NaTl6 (P-6m2, no. 187); r²SCAN; calculated VBM–CBM gap 0.0 eV
K3Na3(NO2)Br5 (P1, no. 1); HSE06; calculated VBM–CBM gap 4.7 eV
BaCdS2 (Pnma, no. 62); HSE06+D3; calculated VBM–CBM gap 2.7 eV
YAs2O4Cl (Amm2, no. 38); G0W0 with spin-orbit coupling; calculated VBM–CBM gap 4.4 eV
BiAl2Te2 (P-3m1, no. 164); HSE06; calculated VBM–CBM gap 0.5 eV
Ra2SbI (R-3m, no. 166); G0W0 with spin-orbit coupling; calculated VBM–CBM gap 2.0 eV
PbZrO3 (R-3, no. 148); r²SCAN; calculated VBM–CBM gap 3.3 eV
Ac2Ge3O9 (I23, no. 197); GW (G0W0 from r²SCAN); calculated VBM–CBM gap 3.8 eV
Ca3Mg5Pd2 (P4/mbm, no. 127); r²SCAN; calculated VBM–CBM gap 0.0 eV
LaOS (C2/m, no. 12); r²SCAN+rVV10; calculated VBM–CBM gap 2.4 eV; vs experimental value: LaOS (Cmce): optical gap = 2.56 eV (the onset of absorption within the sulphur pairs, at an unstated temperature, by diffuse reflectance, on a powder)
Pb2CdTeO6 (R-3, no. 148); HSE06; calculated VBM–CBM gap 3.3 eV
Li2MgTeBr2 (Cmc21, no. 36); HSE06; calculated VBM–CBM gap 3.4 eV